According to PBE, Ta2NbC3 [C2/m] (C2/m order) has a density of 12.11 g/cm³, a mean distance to the nearest neighbour of 2.232 Å, a lattice constant a of 5.482 Å, a lattice constant b of 9.496 Å, a lattice constant c of 5.484 Å and a β of the conventional cell of 109.4 °.
At the PBE level, antiperovskite Fe3PdN (biaxial ε∥ = -1.2%, (001) plane) shows a volume of 11.3 Å³ per atom.
According to PBEsol, GeSi3C4 [P3m1] has an elastic constant C33 of 517.6 GPa and an elastic constant C44 of 147.5 GPa.
At the LDA level, HfZr2N3 [P-3m1] shows a density of states within about 0.2 eV of the Fermi level of 0.297 states/eV per atom.
In the lab, GaAs0.25Sb0.75 (alloy, F-43m) shows a band gap of 0.68 eV (polycrystal, 300 K, optical). At the PBE level, Ga4Sb3As [P-43m] shows a calculated band gap of 0.00 eV.
At the PW91 level, a 2D slab of MgCaCl4 (remark: doubtful: it includes the strain energy of another functional's geometry) shows an energy of formation of -2.19 eV per atom.
At the SevenNet-l3i5 (machine-learned potential) level, K2S2O4ClF [Pm] (-1% strain applied along the [100] axis) shows a volume of 21.7 Å³ per atom.
At the LDA level, a 2D slab of InSbSeTe2 shows a lowest optical phonon at the zone centre (negative if imaginary) of 29.98 cm⁻¹.
According to PET-MAD-S 1.6 (machine-learned potential), a sheet of Bi2InSb3Se9 has an energy of formation of -0.37 eV per atom.
At the WC level, RuO2 [P42/mnm] (at 9 GPa) shows a density of states within about 0.2 eV of the Fermi level of 0.522 states/eV per atom.
At the r²SCAN level, a 2D slab of zirconium(IV) telluride (+1.5% equibiaxial in-plane strain) shows a density of states within about 0.2 eV of the Fermi level of 0.159 states/eV per atom.
At the PBE level, HfCo2 [Fd-3m] shows a density of states within about 0.2 eV of the Fermi level of 1.272 states/eV per atom.
According to WC, Pt5Pd3Si8 [Pm] (at a pressure of 4.5 GPa) has a calculated band gap of 0.00 eV.
At the PBEsol level, Hf2TiVO8 [Cm] shows a lattice constant a of 12.59 Å, a lattice constant b of 3.849 Å, a lattice constant c of 6.711 Å, a density of 6.228 g/cm³, a mean distance to the nearest neighbour of 1.884 Å and a β of the conventional cell of 106.8 °.
In experiments on TiC (Fm-3m), the formation enthalpy is -184.6 kJ/mol. According to revPBE, rocksalt titanium(IV) carbide [Fm-3m] has an energy of formation of -0.90 eV per atom.
In experiments on Al2O3 (corundum, R-3c) at ambient pressure, the highest zone-centre phonon is 751 cm⁻¹ (ceramic, Raman backscattering). According to PBEsol, alpha-aluminium oxide (at a pressure of 9 GPa) (remark: without LO-TO splitting) has a top optical phonon of 777 cm⁻¹.
At the r2SCAN+D3(BJ) level, MgCdTe2 [R3m] shows a calculated band gap of 1.91 eV.
At the PBEsol level, MgZnSi2O6 [R3] shows an elastic constant C33 of 321.6 GPa and an elastic constant C44 of 64.61 GPa.
When W (Im-3m) is measured, the shear modulus is 150 GPa (soft), the Young's modulus is 411 GPa (bcc), the C11 is 522.4 GPa (bcc, 298 K) and the C12 is 198 GPa (cubic, single crystal, 293 K). At the r²SCAN level, wolfram shows a density of states within about 0.2 eV of the Fermi level of 0.396 states/eV per atom, a mean Fermi velocity of 8.708 10⁵ m/s, a shear modulus (Hill average) of 159.7 GPa, a Young's modulus (Hill average) of 412.6 GPa, an elastic constant C11 of 572.3 GPa and an elastic constant C12 of 210.0 GPa.
In experiments on P2O3 (P21/m) at ambient pressure, the volume is 16.60 Å³/atom (diffraction). At the PET-MAD-S 1.6 (machine-learned potential) level, phosphorus(III) oxide [P-3m1] (at a pressure of 3 GPa) (remark: doubtful: it relaxed to a cell whose proportions differ from the given one's by over 8%) shows a volume of 11.4 Å³ per atom.
According to r²SCAN, caesium germanium chloride [Pm-3m] (in the CsGeBr3 lattice) has a calculated smallest direct gap of 1.676 eV.
Experimentally, Mg (P63/mmc) has a melting point of 650 °C (hcp). According to PBEsol, hcp elemental magnesium [P63/mmc] has a density of states within about 0.2 eV of the Fermi level of 0.407 states/eV per atom, a mean Fermi velocity of 9.608 10⁵ m/s and a melting point of 922.0 K.
At the HSE06@PBE level, SbGa4PAs4 [Cm] (remark: doubtful) shows a calculated smallest direct gap of 1.026 eV.
At the vdW-DF2 level, CaSrO4 [I422] (+3% strain applied along the [001] axis) shows a lowest optical phonon at the zone centre (negative if imaginary) of 157.5 cm⁻¹.